Al2LiSbTe2 (I-4m2) / HSE06+D3 / formation energy -0.57 eV/atom
ScTlSiSeS3 (P21) / r2SCAN meta-GGA / formation energy -1.20 eV/atom
Cu2IrLa4Si3HI (R3m) / r2SCAN meta-GGA / formation energy -0.87 eV/atom
W8TcSi (P4/nmm) / r2SCAN meta-GGA / formation energy -0.08 eV/atom
InScRb2Se4 (R-3m) / r2SCAN meta-GGA / formation energy -1.44 eV/atom
Cs2SiAs2 (P42/mcm) / r2SCAN+rVV10 / formation energy -0.58 eV/atom
Bi2PdRhBa (P21/m) / r2SCAN+rVV10 / formation energy -0.62 eV/atom
Ag3As2O7 (P21/c) / r2SCAN meta-GGA / formation energy -0.83 eV/atom
In15CdO24 (P2/c) / r2SCAN meta-GGA / formation energy -1.77 eV/atom
NbCaF6 (R-3m) / r2SCAN meta-GGA / formation energy -3.62 eV/atom
RuReTiSc2BaGe (P4/nmm) / r2SCAN meta-GGA / formation energy -0.54 eV/atom
Pt2Ca5 (C2/c) / r2SCAN meta-GGA / formation energy -0.74 eV/atom
Ti9Hf6Rb2C12O6 (P-31m) / r2SCAN meta-GGA / formation energy -1.63 eV/atom
MnYB2 (Pnma) / r2SCAN meta-GGA / formation energy -0.47 eV/atom
HfAs2 (P4/nmm) / r2SCAN meta-GGA / formation energy -0.83 eV/atom
AsS3 (R32) / r2SCAN+rVV10 / formation energy -0.02 eV/atom
Cu3NiReTi3 (P4mm) / r2SCAN meta-GGA / formation energy -0.32 eV/atom
SnC2O4 (C2/c) / r2SCAN+rVV10 / formation energy -1.26 eV/atom
Ni18SiSb17 (Cm) / r2SCAN meta-GGA / formation energy -0.23 eV/atom
Si4Te5Se3 (I-4) / r2SCAN meta-GGA / formation energy -0.23 eV/atom
ZnV2TaC2 (P63/mmc) / r2SCAN meta-GGA / formation energy -0.51 eV/atom
Te24O49 (P1) / r2SCAN+rVV10 / formation energy -1.10 eV/atom
Sn9IrLiK4 (I4mm) / r2SCAN+rVV10 / formation energy -0.27 eV/atom
Cs2HgRuC6N6 (Fm-3m) / r2SCAN meta-GGA / formation energy -0.06 eV/atom
ZrTl4S4 (P-421c) / r2SCAN meta-GGA / formation energy -0.87 eV/atom
ZrVIr (Amm2) / r2SCAN meta-GGA / formation energy -0.68 eV/atom
ordered K0.5Na0.5S2 (I-42d) / r2SCAN+rVV10 / formation energy -0.76 eV/atom
ZnTl2O4 (Fd-3m) / HSE06 hybrid DFT / formation energy -0.79 eV/atom
Mg2Li2O3 (R-3m) / r2SCAN meta-GGA / formation energy -2.52 eV/atom
NdSbO4 (C2/c) / r2SCAN meta-GGA / formation energy -2.51 eV/atom
WPN (P-6m2) / HSE06 hybrid DFT / formation energy -0.35 eV/atom
FeB-type CuY (Pnma) / r2SCAN meta-GGA / formation energy -0.24 eV/atom; vs experiment: CuY (Pm-3m): formation enthalpy = -0.2 eV/atom